How well do first-principles methods describe K4EuP2S8 (Ibam)?

Volume: calculated: r2SCAN+rVV10 25.31 Å³/atom | experiment: 26.17 Å³/atom (168 K, diffraction)